We ran DFT (PBEsol) on α-AgGaO2 (remark: without LO-TO splitting) and found that its highest zone-center phonon frequency is 653 cm-1. When it is measured, the highest zone-centre phonon is 674 cm⁻¹ (3-layer polytype, powder, Raman).
When Cu2NF (space group P-4m2, tetragonal) is calculated with SevenNet-0 (machine-learned potential), the volume is 11.9 Å³/atom.
We ran PET-OMat-S (machine-learned potential) on antiperovskite Sc3AlN and found that its volume is 17.3 Å³/atom.
When SnGeO4 (space group Pnc2, orthorhombic) (+3% isotropic strain within the (001) plane) is calculated with rev-vdW-DF2, the mean electron effective mass is 0.14 m_e.
When pyrochlore Sb2Pb2O7 (+2% [110] uniaxial strain) is calculated with DFT (PBE), the calculated band gap is 0.00 eV.
We ran DFT (PBEsol) on TiCo (space group Pm-3m) (on the lattice of TiOs) and found that its elastic constant C12 is 63.28 GPa, its elastic constant C44 is 48.94 GPa, its largest spin moment on one atom is 1.018 μB, its Poisson's ratio (Hill average) is 0.281, its longitudinal speed of sound in a polycrystal is 5.304 km/s and its transverse speed of sound in a polycrystal is 2.930 km/s. As measured, unstrained TiCo (Pm-3m) has a C12 of 129 GPa (rectangular parallelepiped resonance) and a C44 of 68 GPa (rectangular parallelepiped resonance).
We ran DFT (PBE) on Sc5In2N7 (space group R-3m, rhombohedral) and found that its lattice constant a is 3.246 Å, its lattice constant c is 55.06 Å, its density is 5.478 g/cm³ and its mean distance to the nearest neighbour is 2.271 Å.
We ran DFT-LDA on a freestanding sheet of WMoS3Se (remark: doubtful) and found that its ionization energy is 6.13 eV.
When a freestanding sheet of Ge2SeTe (+1% in-plane uniaxial strain perpendicular to the shortest lattice vector) is calculated with DFT-LDA, the mean electron effective mass is 0.60 m_e.
When AlW (space group Cmm2, orthorhombic) is calculated with DFT (PBEsol), the density of states within about 0.2 eV of the Fermi level is 0.499 states/eV per atom.
When Ga2Al2P3As (space group Cm) (+0.5% uniaxial strain along [001]) is calculated with DFT (PBE), the volume is 21.6 Å³/atom.
We ran SevenNet-0 (machine-learned potential) on HfZr3O8 (space group P-4m2) (+1.6% biaxial strain in the (110) plane) and found that its volume is 11.9 Å³/atom.